Formula  Symmetry  System  Theory  Volume [Å³/atom]  expt.
SbB3P3As  Cm  -  PET-OMat-S (machine-learned potential)  17.0  -
SiGe  I-4m2  -  PBEsol  16.7  -
C6H4Br2O2Se  Pc  under 1 GPa  r2SCAN+D3(BJ)  12.9  C6H4Br2O2Se (Pc) at ambient pressure: volume 13.96 Å³/atom (120 K, diffraction)
CoCu5Al  I4mm  -  EAM (force field)  12.5  -
V2Co  I4/mcm  -  PET-OMat-S (machine-learned potential)  12.7  -
SrCd2As2  P-3m1  +0.8% uniaxial strain along [0001]  LDA  24.3  -
Sn4ZnSeTe4  R3m  -  r2SCAN  31.3  -
Ba3CaHf2O8  P-3m1  -  HSE06  18.0  -
InWN3  Pmc21  (001) plane strained biaxially by +3%  PBEsol  12.7  -
Co5Mo3  P4/mmm  -  r2SCAN  12.6  -
Fe2PtPd4Ni5  Pm  (001) plane strained biaxially by +1.5%  EAM (force field)  12.9  -
MgHgCdTe3  P3m1  -  LDA  33.5  -